tiemannite (mercury selenide), -2% (110) biaxial strain; PET-OMat-S (machine-learned potential); softest optical mode frequency at q = 0 (negative if unstable) 118.2 1/cm
AgSr2LaSe4 [P2/m], on the lattice of NaSr2LaSe4; HISS; theoretical minimum direct energy gap 2.657 eV
V6SiAs [Pm-3]; PET-MAD-S 1.6 (machine-learned potential) (remark: without LO-TO splitting); highest Γ-point phonon frequency 362 1/cm
NbRh [P2/m]; hybrid DFT (HSE06); theoretical band-gap energy 0.00 eV; vs observed: NbRh (L1_0, P4/mmm): band gap = 0 eV (a metal, no gap)
lead(II) oxide [P213], fixed SnO cell; DSH; theoretical band-gap energy 3.24 eV; vs observed: unstrained PbO (P4/nmm): band gap = 1.94 eV (300 K, optical absorption)
Ba4PtP [P2/m]; MACE-MPA-0 (machine-learned potential) (remark: without LO-TO splitting); highest Γ-point phonon frequency 185 1/cm
CV2 [P-3m1], uniaxially strained by +1% along [0001]; GFN1-xTB (tight binding) (remark: without LO-TO splitting); highest Γ-point phonon frequency 422 1/cm
Sr2CaSnTeSe3 [Pm]; mTASK; hole effective mass (harmonic mean over directions) 0.649 m_e
Zr3NbZn2 [P4/mmm]; DFT-PBEsol; elastic modulus C33 137.0 GPa; elastic modulus C44 63.99 GPa; Drude ħω_p (rms average over x, y and z) 4.456 eV; intraband plasma energy for polarisation parallel to the basal plane 5.001 eV; ħω_p,c 3.089 eV; direction-averaged ρλ 10.56 10⁻¹⁶ Ω m²
WTi [P42/mmc]; r2SCAN+SOC; mean density of states in a window of roughly ±0.2 eV centred on E_F 0.963 states/eV per atom
skippenite (Bi2Se2Te); B1WC; theoretical minimum direct energy gap 1.330 eV; vs observed: Bi2Se2Te (alloy, R-3m): band gap = 0.25 eV (ARPES at 10-80 K)
NiAlH6 [R-3]; DFT (r2SCAN); mean density of states in a window of roughly ±0.2 eV centred on E_F 0.154 states/eV per atom; G_H 36.99 GPa; polycrystalline Young's modulus (Hill) 79.74 GPa; elastic modulus C11 72.51 GPa; elastic modulus C12 -13.48 GPa; elastic modulus C13 19.40 GPa
LuZrSbO6 [P312]; DFT (r2SCAN) (remark: without LO-TO splitting); highest Γ-point phonon frequency 669 1/cm
LaTaAs2 [R-3m], on the lattice of LaHfAs2; optB88-vdW; mean density of states in a window of roughly ±0.2 eV centred on E_F 0.467 states/eV per atom; mean Fermi velocity ⟨v_F⟩ 3.702 10⁵ m/s
Li3BiS4 [I-42m]; DFT-PBEsol; softest optical mode frequency at q = 0 (negative if unstable) 82.70 1/cm
CdZnSeTe [I212121], at 8 GPa; PBE0-1/3; theoretical band-gap energy 3.06 eV
LaIrCo2 [R-3m], fixed LaFeCo2 cell; DFT-PBEsol; softest optical mode frequency at q = 0 (negative if unstable) 66.20 1/cm
ScPtAs [F-43m], fixed ScPtSb cell; TM; theoretical band-gap energy 0.00 eV
CsKCd2SPo2 [Cm], +2.4% (001) biaxial strain; DFT (r2SCAN) (remark: without LO-TO splitting); highest Γ-point phonon frequency 297 1/cm
Sr3Al [P4/mmm]; r2SCAN+rVV10; volume 42.6 Å3/atom
magnesium sesquicarbide [C2/m], +3% (100) biaxial strain; DFT-PBEsol (remark: without LO-TO splitting); highest Γ-point phonon frequency 1709 1/cm
Hf2SnS3Se3 [P3m1]; rVV10 (remark: doubtful: the gap is so narrow that the bands may be inverted); m_e* 0.50 m_e
Ru3AgNi2 [P3m1]; DFT-PBEsol; speed of sound (shear waves, polycrystal) 3.019 km/s; Debye temperature Θ_D from the average sound velocity 427.0 K
CdPbBr6 [R-3]; DFT-PBEsol (remark: without LO-TO splitting); highest Γ-point phonon frequency 160 1/cm
Y2NiAg [Amm2]; SOGGA; mean density of states in a window of roughly ±0.2 eV centred on E_F 0.674 states/eV per atom; mean Fermi velocity ⟨v_F⟩ 4.065 10⁵ m/s
MoIr7 [Fm-3m]; DFT-PBEsol (remark: without LO-TO splitting); highest Γ-point phonon frequency 195 1/cm
ScAlN2 [P-3m1]; PET-OMAD-S (machine-learned potential); elastic modulus C44 152.3 GPa; Hill-averaged Poisson ratio 0.200; aggregate compressional wave velocity V_P 10.15 km/s; speed of sound (shear waves, polycrystal) 6.221 km/s; Debye temperature Θ_D from the average sound velocity 958.2 K
SrMgTi2O6 [Fm-3m]; LDA+U (remark: doubtful); hole effective mass (harmonic mean over directions) 1.213 m_e
silver thiophosphate [Pmn21], (001)-plane biaxial strain: +1.5%, cell clamped out of plane; hybrid DFT (HSE06); softest optical mode frequency at q = 0 (negative if unstable) 28.31 1/cm
RuMo3CN [Imm2], fixed TiMo3CN cell; hybrid DFT (HSE06); theoretical band-gap energy 0.00 eV
BaCaLa2Au [P4/mmm]; mBEEF; enthalpy of formation -0.29 eV per atom
CaMg2Bi2 [P-3m1], +0.75% (0001) biaxial strain; vdW-DF3-opt2; volume 30.0 Å3/atom; vs observed: unstrained CaMg2Bi2 (P-3m1): volume = 29.57 Å³/atom (173 K, diffraction)